Within DFT-PBE, In3AlP4 (Amm2) (+2% uniaxial strain along [010], other dimensions held) is found to have a mean distance to the nearest neighbour of 2.498 Å, a shortest distance from Al to its first shell of neighbours of 2.437 Å and a longest distance from Al to its first shell of neighbours of 2.465 Å.
TiSiC$_{2}$ (P3m1) (+2% (0001) biaxial strain, out-of-plane dimension fixed) was studied in DFT-PBE, where its energy relative to the unstrained cell equals 12.43 meV/atom and its mean in-plane stress, positive in tension equals 8.196 GPa.
Within DFT-PBEsol, Cu (Fm-3m) is found to have an elastic constant C44 of 91.33 GPa. Experimentally, it has a C44 of 75.4 GPa (cubic, single crystal, 298 K).
Within DFT-PBEsol, ScYO$_{3}$ (R32) is found to have a density of 4.686 g/cm³, a mean distance to the nearest neighbour of 2.144 Å, a lattice constant a of 5.552 Å, a lattice constant c of 14.48 Å and a mean distance from the Y site to its 6 nearest neighbours of 2.264 Å. When ScYO3 (perovskite, Pnma) is measured, the density is 4.931 g/cm³ (from unit-cell volume).
tetragonal ZrOS (P4/nmm) (-1% uniaxial strain along [110]) was studied in DFT-PBEsol (remark: doubtful), where its static dielectric constant equals 21.
ordered Ge$_{0.2}$Si$_{0.8}$ (C2/m) (+1% uniaxial strain parallel to [010]) was studied in DFT-PBE, where its volume equals 21 Å³/atom.
beta-LiAg (Pm-3m) was studied in DFT-PBE, where its formation energy equals -0.2 eV/atom.
HfZrV2Si4 (Pmm2) (on the lattice of HfZrTi2Si4) was studied in DFT-r2SCAN, where its calculated band gap equals 0.0 eV.
Within r2SCAN+D3(BJ), silver nitrite (Imm2) (+2.4% uniaxial strain parallel to [100]) (remark: doubtful) is found to have a shortest distance from O to its first shell of neighbours of 1.251 Å and a longest distance from O to its first shell of neighbours of 1.251 Å.
Within DFT-PBEsol, AuSn2 (Fm-3m) (on the lattice of AuIn2) is found to have a mean distance to the nearest neighbour of 2.829 Å and a mean distance from the Sn site to its 4 nearest neighbours of 2.829 Å.
Within RPBE, lonsdaleite (C) (P63/mmc) (+1.6% biaxial strain in the (0001) plane) is found to have a volume of 6 Å³/atom. In experiments on unstrained C (P63/mmc), the volume is 5.66 Å³/atom (diffraction).
Within DFT-r2SCAN, Pb$_{6}$SeTe$_{5}$ (P-3m1) (-2% uniaxial strain parallel to [11-20]) is found to have a mean transverse strain of 0.626 %.
Within DFT (LDA), silicon is found to have a volume of 20 Å³/atom. Experiment gives it a volume of 20.02 Å³/atom (diffraction).
W3MoO12 (Cm) (at 5 GPa) was studied in DFT-r2SCAN, where its volume equals 14 Å³/atom.
Within DFT-PBE, MnP-type FeP (Pnma) (remark: doubtful) is found to have a density of states within about 0.2 eV of the Fermi level of 0.229 states/eV per atom.
Within DFT-PBE, Ti$_{3}$N$_{2}$O$_{3}$ (Cmc2$_{1}$) (+2.4% equibiaxial strain in (001)) is found to have a lattice constant a of 3.847 Å, a lattice constant b of 10.16 Å, a lattice constant c of 9.876 Å, a density of 3.780 g/cm³, a mean distance to the nearest neighbour of 1.944 Å and a shortest distance from O to its first shell of neighbours of 1.947 Å.
MgCdCu2O4 (P4mm) (at 7.5 GPa) was studied in r2SCAN+rVV10, where its density of states within about 0.2 eV of the Fermi level equals 0.251 states/eV per atom.
B2 HfOs was studied in rev-vdW-DF2, where its calculated band gap equals 0.0 eV.
SnCrO$_{5}$ (Pm) was studied in DFT-PBEsol, where its formation energy equals -1.4 eV/atom.
Within DFT (LDA), SbVS$_{4}$ (P-6m2) is found to have a calculated band gap of 0.0 eV.
L10 FeNi (+2% equibiaxial strain in (001)) was studied in LDA (VWN), where its density of states within about 0.2 eV of the Fermi level equals 0.704 states/eV per atom, its mean Fermi velocity equals 4.180 10⁵ m/s, its spin polarisation near the Fermi level equals -37.05 % and its largest spin moment on one atom equals 2.541 μB. As measured, unstrained FeNi (alloy, Fm-3m) has an ordered moment of 2.6 μB (for Fe, neutron diffuse scattering).
ordered Sn$_{0.375}$Si$_{0.625}$ (P-43m) was studied in DFT-PBE, where its lowest optical phonon at the zone centre (negative if imaginary) equals 69.59 cm⁻¹.
LiBSe$_{2}$ (Cm) (at 10 GPa) was studied in AM05, where its volume equals 15 Å³/atom.
Within DFT-PBE, CoGe2NiSi4 (Pm) is found to have a density of 5.009 g/cm³, a mean distance to the nearest neighbour of 2.327 Å, a lattice constant a of 4.891 Å, a lattice constant b of 3.795 Å, a lattice constant c of 6.716 Å and a β of the conventional cell of 93.69 °.